| compound | symmetry | case | method | V/N [Å³ per atom] | lab value |
|---|---|---|---|---|---|
| orthorhombic BiFeO3 | - | - | r2SCAN+U+rVV10 | 11.9 | BiFeO3 (R3c): volume 12.48 Å³/atom (diffraction) |
| Laves phase U2Fe3Ge | P6_3/mmc | - | DFT (r2SCAN) | 15.6 | - |
| tetragonal Cu2MgSiSe4 | I-4 | no spin | hybrid DFT (HSE06) | 22.3 | Cu2MgSiSe4 (Pmn21): volume 21.98 Å³/atom (293 K, diffraction) |
| cubic Eu2Ti2O7 | Fd-3m | - | DFT (r2SCAN) | 12.1 | volume 12.08 Å³/atom (293 K, diffraction) |
| lanarkite-type Pb2MoO5 | - | - | hybrid DFT (HSE06) | 18.1 | volume 17.19 Å³/atom (293 K, diffraction) |
| hexagonal Zr5Sb3 | P6_3/mcm | - | DFT (r2SCAN) | 22.6 | - |
| orthorhombic LaAg(CO3)2 | Pmc2_1 | - | r2SCAN+rVV10 | 12.4 | - |
| Nb6GaSn | Pm-3 | - | DFT (r2SCAN) | 17.9 | - |
| KSrBi2 | C2/m | - | DFT (r2SCAN) | 40.9 | - |
| rhombohedral MnGe2Te4 | R-3m | - | r2SCAN+rVV10 | 27.1 | - |
| ZrFe3Ge2 | P6/mmm | - | DFT (r2SCAN) | 14.6 | - |
| orthorhombic Ca5LaPd6 | Cmmm | - | DFT (r2SCAN) | 22.1 | - |
| orthorhombic Ti7RuV16O32 | I222 | - | hybrid DFT (HSE06) | 11.0 | - |
| tetragonal Re2Al | I4/mmm | - | DFT (PBEsol) | 14.1 | - |
| monoclinic W23OsRh48 | Pm | - | DFT (r2SCAN) | 14.3 | - |
| monoclinic CuTaO3 | C2/m | - | hybrid DFT (HSE06) | 14.1 | - |